At the r2SCAN level, Co₂₁Sn₂B₆ (Fm-3m) (remark: the magnetic order is undecided) shows a max. atomic moment of 2.13 Bohr magnetons, a μ_0M_s of 1.08 T and an absolute spin polarisation at the Fermi level of 51 %. In experiments on it, the saturation moment per atom is 0.514 μB (tau (Cr23C6 type), per Co atom, extrapolated to 0 K and infinite field).
According to r2SCAN+U, MnPdO₃ (Fddd) has a max. atomic moment of 3.30 Bohr magnetons, a μ_0M_s of 0.00 T and an energy by which FM order is favored over the best competing order of -49 meV per magnetic atom.
At the PBE level, LiMn(TeO₃)₂ (P2₁/c) shows a max. atomic moment of 3.14 Bohr magnetons, a μ_0M_s of 0.00 T and an energy by which FM order is favored over the best competing order of -2 meV per magnetic atom.
At the r2SCAN+U level, CsAgMnO₃ (Pmma) (remark: the magnetic order is undecided) shows a max. atomic moment of 2.54 Bohr magnetons, a μ_0M_s of 0.27 T, an absolute spin polarisation at the Fermi level of 100 % and an energy by which FM order is favored over the best competing order of 0.0 meV per magnetic atom.
According to r2SCAN, NpB2 (P6/mmm) has a max. atomic moment of 2.63 Bohr magnetons, a μ_0M_s of 0.97 T and an absolute spin polarisation at the Fermi level of 31 %. When it is measured, the saturation moment per atom is 0.1 μB (AlB2 type, approximate, magnetization).
At the PBE level, Ni₂MnF₆ (P312) shows a max. atomic moment of 4.08 Bohr magnetons, a μ_0M_s of 0.55 T and an energy by which FM order is favored over the best competing order of -99 meV per magnetic atom.
According to r2SCAN, ZrMoF₆ (Fm-3m) has a max. atomic moment of 1.45 Bohr magnetons, a μ_0M_s of 0.16 T, an absolute spin polarisation at the Fermi level of 100 % and an energy by which FM order is favored over the best competing order of 141 meV per magnetic atom.
According to r2SCAN, Mn4CoNiGe4 (Pmn21) has a max. atomic moment of 3.51 Bohr magnetons, a μ_0M_s of 1.20 T, an absolute spin polarisation at the Fermi level of 24 % and an energy by which FM order is favored over the best competing order of 28 meV per magnetic atom.
According to r2SCAN+rVV10, KMn₄AsSe₃ (Cmcm) has a max. atomic moment of 4.02 Bohr magnetons, a μ_0M_s of 0.00 T and an energy by which FM order is favored over the best competing order of -434 meV per magnetic atom.
According to r2SCAN, Gd₂C (Fd-3m) has a max. atomic moment of 7.13 Bohr magnetons, a μ_0M_s of 2.66 T, an absolute spin polarisation at the Fermi level of 46 % and an energy by which FM order is favored over the best competing order of 80 meV per magnetic atom. Experiment gives Gd2C (anti-CdCl2-type layered rhombohedral, R-3m) a saturation moment per atom of 5.2 μB (single crystal, 2 K, vibrating sample magnetometry).
According to r2SCAN, Li₂MgNi₄O₈ (C2/m) (remark: the magnetic order is undecided) has a max. atomic moment of 1.36 Bohr magnetons, a μ_0M_s of 0.35 T, an absolute spin polarisation at the Fermi level of 99 % and an energy by which FM order is favored over the best competing order of 1.2 meV per magnetic atom.
According to r2SCAN, MnCr₂S₄ (P6₃mc) has a max. atomic moment of 4.12 Bohr magnetons, a μ_0M_s of 0.55 T and an energy by which FM order is favored over the best competing order of -73 meV per magnetic atom. Measurements on MnCr2S4 (Fd-3m) find an ordered moment of 4.7 μB (powder, for Mn, 4.2 K, neutron diffraction) and a net moment of 0.176 μB/atom (roughly, in a non-collinear structure of the Yafet–Kittel type, at 1.8 K, by SQUID magnetometry, on a single crystal).
At the r2SCAN level, Ba₂Mn₃CoAs₄ (P4₂/mcm) shows a max. atomic moment of 3.89 Bohr magnetons, a μ_0M_s of 0.00 T and an energy by which FM order is favored over the best competing order of -211 meV per magnetic atom.
At the r2SCAN level, Mn2FeO4 (I41/amd) shows a max. atomic moment of 3.57 Bohr magnetons, a μ_0M_s of 0.62 T, an absolute spin polarisation at the Fermi level of 100 % and an energy by which FM order is favored over the best competing order of -245.7 meV per magnetic atom. As measured, Mn2FeO4 (spinel) has a saturation moment per atom of 0.221 μB.
At the r2SCAN+U+rVV10 level, FeInCl₃ (C2/c) shows a max. atomic moment of 3.55 Bohr magnetons, a μ_0M_s of 0.00 T and an energy by which FM order is favored over the best competing order of -56.7 meV per magnetic atom.
According to r2SCAN+U, ZnMnO₂ (I-42d) has a max. atomic moment of 4.01 Bohr magnetons, a μ_0M_s of 0.00 T and an energy by which FM order is favored over the best competing order of -100 meV per magnetic atom.
According to r2SCAN, Gd₂ZnSi₃ (P6₃/mmc) has a max. atomic moment of 7.10 Bohr magnetons, a μ_0M_s of 0.00 T, an absolute spin polarisation at the Fermi level of 0.0 % and an energy by which FM order is favored over the best competing order of -25 meV per magnetic atom.
At the r2SCAN+U level, LiCr₁₅O₁₆ (Pmmm) shows a max. atomic moment of 2.94 Bohr magnetons, a μ_0M_s of 0.09 T and an energy by which FM order is favored over the best competing order of -210 meV per magnetic atom.
At the r2SCAN+U level, NaVWCl₆ (P312) shows a max. atomic moment of 2.42 Bohr magnetons and a μ_0M_s of 0.00 T.
At the r2SCAN+U level, CaMn₂PdO₆ (Cmmm) shows a max. atomic moment of 2.73 Bohr magnetons, a μ_0M_s of 0.00 T and an energy by which FM order is favored over the best competing order of -1.3 meV per magnetic atom.
At the r2SCAN+rVV10 level, Rb₂HgNiCl₆ (Fm-3m) shows a max. atomic moment of 1.53 Bohr magnetons, a μ_0M_s of 0.00 T and an energy by which FM order is favored over the best competing order of -68 meV per magnetic atom.
According to r2SCAN, CsCoCrSe₂ (I-4m2) has a max. atomic moment of 3.48 Bohr magnetons, a μ_0M_s of 0.19 T and an absolute spin polarisation at the Fermi level of 100 %.
At the r2SCAN+U level, Mn2(SO3)(OH)2 (Pnma) shows a max. atomic moment of 4.24 Bohr magnetons, a μ_0M_s of 0.00 T and an energy by which FM order is favored over the best competing order of -15 meV per magnetic atom.
At the r2SCAN+U level, Ba₂SrCr₂O₈ (P1) shows a max. atomic moment of 0.77 Bohr magnetons, a μ_0M_s of 0.12 T and an energy by which FM order is favored over the best competing order of 1 meV per magnetic atom.
According to r2SCAN, LaCo₂Zn₂ (I4/mmm) has a max. atomic moment of 1.41 Bohr magnetons, a μ_0M_s of 0.00 T, an absolute spin polarisation at the Fermi level of 0.0 % and an energy by which FM order is favored over the best competing order of -38 meV per magnetic atom.
According to r2SCAN+rVV10, CaOsN₂ (R-3m) (remark: the magnetic order is undecided) has a max. atomic moment of 0.97 Bohr magnetons, a μ_0M_s of 0.00 T, an absolute spin polarisation at the Fermi level of 0.0 % and an energy by which FM order is favored over the best competing order of -1 meV per magnetic atom.
At the r2SCAN level, LiMn₆Ge₄Si₂ (P6/mmm) shows a max. atomic moment of 2.46 Bohr magnetons, a μ_0M_s of 0.91 T, an absolute spin polarisation at the Fermi level of 22 % and an energy by which FM order is favored over the best competing order of 16 meV per magnetic atom.
At the r2SCAN level, LuMnCo₄ (Cmmm) shows a max. atomic moment of 3.42 Bohr magnetons, a μ_0M_s of 1.35 T, an absolute spin polarisation at the Fermi level of 63 % and an energy by which FM order is favored over the best competing order of 112 meV per magnetic atom.
At the r2SCAN level, GdCuZn₂P₃ (P6₃/mmc) (remark: the magnetic order is undecided) shows a max. atomic moment of 6.98 Bohr magnetons, a μ_0M_s of 0.61 T, an absolute spin polarisation at the Fermi level of 14 % and an energy by which FM order is favored over the best competing order of 2 meV per magnetic atom.
At the r2SCAN+U level, CoCr2O7 (C2) shows a max. atomic moment of 2.58 Bohr magnetons, a μ_0M_s of 0.00 T and an energy by which FM order is favored over the best competing order of -3 meV per magnetic atom.
At the r2SCAN+U level, MnP2O7 (C2) shows a max. atomic moment of 2.54 Bohr magnetons, a μ_0M_s of 0.00 T and an energy by which FM order is favored over the best competing order of -3 meV per magnetic atom.
At the r2SCAN+rVV10 level, Ti₃O₄F₃ (Pmmm) shows a max. atomic moment of 0.28 Bohr magnetons, a μ_0M_s of 0.08 T, an absolute spin polarisation at the Fermi level of 83 % and an energy by which FM order is favored over the best competing order of 26 meV per magnetic atom.